Task: estimate the PET-OMat-S+D3(BJ) (machine-learned potential) result for Sc4In3N7 (I4/mmm) (19% unlike-species pairs, I4/mmm ordering).
Answer: volume 11.9 Å³/atom

Task: estimate the r²SCAN result for Zr6O3N (R3).
Answer: volume 14.4 Å³/atom

Task: estimate the r2SCAN+rVV10 result for stannite-type CuMn2InSe4 (I-42m) (+0.5% axial strain in the [110] direction).
Answer: volume 24.3 Å³/atom

Experimentally, unstrained ScVO4 (I41/amd) has a volume of 11.72 Å³/atom (diffraction).
Task: estimate the PET-OMAD-S+D3(BJ) (machine-learned potential) result for zircon-type scandium vanadate (I4_1/amd) (biaxially strained by +3% in the (001) plane).
Answer: volume 11.9 Å³/atom